DFT results

Dy2Mn12P7 in P-6 was studied in r2SCAN+rVV10 (remark: 4f moments left out), where its maximum local moment m_max equals 3.70 Bohr magnetons, its saturation magnetization equals 0.00 T, its abs((N_↑ − N_↓)/(N_↑ + N_↓)) at EF equals 0.00 % and its min(E_non-FM) − EFM equals -71 meV per magnetic atom.
MnAl31O48 in P1 was studied in r2SCAN meta-GGA (remark: the magnetic order is undecided), where its maximum local moment m_max equals 3.22 Bohr magnetons, its saturation magnetization equals 0.07 T and its min(E_non-FM) − EFM equals 0.0 meV per magnetic atom.
Within r2SCAN meta-GGA, MnNi6As in Fm-3m is found to have a maximum local moment m_max of 3.56 Bohr magnetons, a saturation magnetization of 0.89 T, an abs((N_↑ − N_↓)/(N_↑ + N_↓)) at EF of 25 % and a min(E_non-FM) − EFM of 33 meV per magnetic atom.
Gd3HgC in Pm-3m was studied in r2SCAN meta-GGA, where its maximum local moment m_max equals 7.02 Bohr magnetons, its saturation magnetization equals 2.16 T, its abs((N_↑ − N_↓)/(N_↑ + N_↓)) at EF equals 37 % and its min(E_non-FM) − EFM equals 43 meV per magnetic atom.
Within r2SCAN meta-GGA, ZrCoGa2 in I4mm (remark: the magnetic order is undecided) is found to have a maximum local moment m_max of 0.46 Bohr magnetons, a saturation magnetization of 0.00 T, an abs((N_↑ − N_↓)/(N_↑ + N_↓)) at EF of 0.00 % and a min(E_non-FM) − EFM of -1 meV per magnetic atom.
BaNd2Cr2O7 in I4/mmm was studied in r2SCAN meta-GGA (remark: 4f moments left out), where its maximum local moment m_max equals 2.31 Bohr magnetons, its saturation magnetization equals 0.00 T and its min(E_non-FM) − EFM equals -102 meV per magnetic atom.
Within r2SCAN meta-GGA, ZrMn6Ge6 in P6/mmm is found to have a maximum local moment m_max of 2.44 Bohr magnetons, a saturation magnetization of 0.00 T, an abs((N_↑ − N_↓)/(N_↑ + N_↓)) at EF of 0.00 % and a min(E_non-FM) − EFM of -11 meV per magnetic atom. In experiments on it, the ordered moment is 2.06 μB (for Mn, 300 K, neutron powder diffraction).
Within r2SCAN meta-GGA, Zr16FeSi7 in I422 is found to have a maximum local moment m_max of 2.40 Bohr magnetons, a saturation magnetization of 0.03 T, an abs((N_↑ − N_↓)/(N_↑ + N_↓)) at EF of 26 % and a min(E_non-FM) − EFM of 8 meV per magnetic atom.
Within r2SCAN meta-GGA, Pr4Mg3Ru2 in P2/m (remark: 4f moments left out; the magnetic order is undecided) is found to have a maximum local moment m_max of 0.15 Bohr magnetons, a saturation magnetization of 0.02 T, an abs((N_↑ − N_↓)/(N_↑ + N_↓)) at EF of 3 % and a min(E_non-FM) − EFM of -1 meV per magnetic atom.
Within r2SCAN meta-GGA, MgZr4N in C2/c (remark: the magnetic order is undecided) is found to have a maximum local moment m_max of 0.10 Bohr magnetons, a saturation magnetization of 0.08 T and an abs((N_↑ − N_↓)/(N_↑ + N_↓)) at EF of 10 %.
Ba4PdSn11O16 in Pm was studied in r2SCAN meta-GGA, where its maximum local moment m_max equals 0.96 Bohr magnetons, its saturation magnetization equals 0.00 T and its min(E_non-FM) − EFM equals -18 meV per magnetic atom.
spinel CdFe2O4 was studied in r2SCAN+U, where its maximum local moment m_max equals 4.02 Bohr magnetons, its saturation magnetization equals 0.00 T and its min(E_non-FM) − EFM equals -19 meV per magnetic atom.
Within r2SCAN0, Ca8Pt7VF48 in R-3 (remark: the magnetic order is undecided) is found to have a maximum local moment m_max of 0.79 Bohr magnetons and a saturation magnetization of 0.01 T.
SrCa3Cu in P21/m was studied in r2SCAN meta-GGA, where its maximum local moment m_max equals 0.06 Bohr magnetons, its saturation magnetization equals 0.00 T and its abs((N_↑ − N_↓)/(N_↑ + N_↓)) at EF equals 0.00 %.
Sc3B4 in Immm was studied in r2SCAN+rVV10, where its maximum local moment m_max equals 0.20 Bohr magnetons, its saturation magnetization equals 0.12 T, its abs((N_↑ − N_↓)/(N_↑ + N_↓)) at EF equals 41 % and its min(E_non-FM) − EFM equals 13 meV per magnetic atom.
SrLaMgRuO6 in Pc was studied in r2SCAN meta-GGA, where its maximum local moment m_max equals 1.54 Bohr magnetons, its saturation magnetization equals 0.00 T and its min(E_non-FM) − EFM equals -30 meV per magnetic atom.
La3Cu28NbO48 in P1 was studied in r2SCAN+U, where its maximum local moment m_max equals 0.86 Bohr magnetons and its saturation magnetization equals 0.03 T.
Within r2SCAN meta-GGA, Hf2MnCo5B2 in P4/mbm (remark: the magnetic order is undecided) is found to have a maximum local moment m_max of 3.50 Bohr magnetons, a saturation magnetization of 0.56 T, an abs((N_↑ − N_↓)/(N_↑ + N_↓)) at EF of 56 % and a min(E_non-FM) − EFM of 3 meV per magnetic atom.
AgMn4O8 in I4/m was studied in r2SCAN meta-GGA, where its maximum local moment m_max equals 2.40 Bohr magnetons, its saturation magnetization equals 0.00 T, its abs((N_↑ − N_↓)/(N_↑ + N_↓)) at EF equals 0.00 % and its min(E_non-FM) − EFM equals -15 meV per magnetic atom.
Within r2SCAN meta-GGA, Ca5Cr3O12 in Pnma is found to have a maximum local moment m_max of 1.11 Bohr magnetons, a saturation magnetization of 0.17 T, an abs((N_↑ − N_↓)/(N_↑ + N_↓)) at EF of 100 % and a min(E_non-FM) − EFM of 5 meV per magnetic atom.
Ca8La in I4/mmm was studied in r2SCAN meta-GGA, where its maximum local moment m_max equals 0.79 Bohr magnetons, its saturation magnetization equals 0.00 T, its abs((N_↑ − N_↓)/(N_↑ + N_↓)) at EF equals 0.00 % and its min(E_non-FM) − EFM equals -26 meV per magnetic atom.
Within r2SCAN meta-GGA, FeAs2O6 in P-31m is found to have a maximum local moment m_max of 3.51 Bohr magnetons, a saturation magnetization of 0.00 T and a min(E_non-FM) − EFM of -3 meV per magnetic atom.
Within r2SCAN meta-GGA, Zr6GaC4 in P63/mmc is found to have a maximum local moment m_max of 0.08 Bohr magnetons, a saturation magnetization of 0.00 T, an abs((N_↑ − N_↓)/(N_↑ + N_↓)) at EF of 0.00 % and a min(E_non-FM) − EFM of -13 meV per magnetic atom.
Co4AlGe3 in R3 was studied in r2SCAN meta-GGA, where its maximum local moment m_max equals 0.88 Bohr magnetons, its saturation magnetization equals 0.36 T, its abs((N_↑ − N_↓)/(N_↑ + N_↓)) at EF equals 98 % and its min(E_non-FM) − EFM equals 9 meV per magnetic atom.
Within r2SCAN meta-GGA, Y2MnFeO6 in P21/c (remark: the magnetic order is undecided) is found to have a maximum local moment m_max of 3.76 Bohr magnetons, a saturation magnetization of 0.10 T and a min(E_non-FM) − EFM of -134 meV per magnetic atom.
VCoSi in Pnma was studied in r2SCAN meta-GGA, where its maximum local moment m_max equals 1.05 Bohr magnetons, its saturation magnetization equals 0.00 T and its min(E_non-FM) − EFM equals -29 meV per magnetic atom.
Y3Ru(PO4)4 in P1 was studied in r2SCAN meta-GGA (remark: the magnetic order is undecided), where its maximum local moment m_max equals 3.43 Bohr magnetons, its saturation magnetization equals 0.22 T and its min(E_non-FM) − EFM equals -6 meV per magnetic atom.
Within r2SCAN+U, FeTi2O5 in C2/c is found to have a maximum local moment m_max of 3.46 Bohr magnetons, a saturation magnetization of 0.00 T and a min(E_non-FM) − EFM of -10 meV per magnetic atom.
Ta2MoSeS5 in Cm was studied in r2SCAN+rVV10, where its maximum local moment m_max equals 0.37 Bohr magnetons, its saturation magnetization equals 0.00 T, its abs((N_↑ − N_↓)/(N_↑ + N_↓)) at EF equals 0.00 % and its min(E_non-FM) − EFM equals -7 meV per magnetic atom.
Within r2SCANh, Ca23PdSn4O32 in Cmmm (remark: the magnetic order is undecided) is found to have a maximum local moment m_max of 1.32 Bohr magnetons and a saturation magnetization of 0.03 T.
RhZn8Si7Sb16 in I-4 was studied in HSEsol, where its maximum local moment m_max equals 0.35 Bohr magnetons and its saturation magnetization equals 0.01 T.
Within r2SCAN meta-GGA, La8MnIr24Ga15 in Cmm2 (remark: the magnetic order is undecided) is found to have a maximum local moment m_max of 3.47 Bohr magnetons, a saturation magnetization of 0.05 T, an abs((N_↑ − N_↓)/(N_↑ + N_↓)) at EF of 0.00 % and a min(E_non-FM) − EFM of -1 meV per magnetic atom.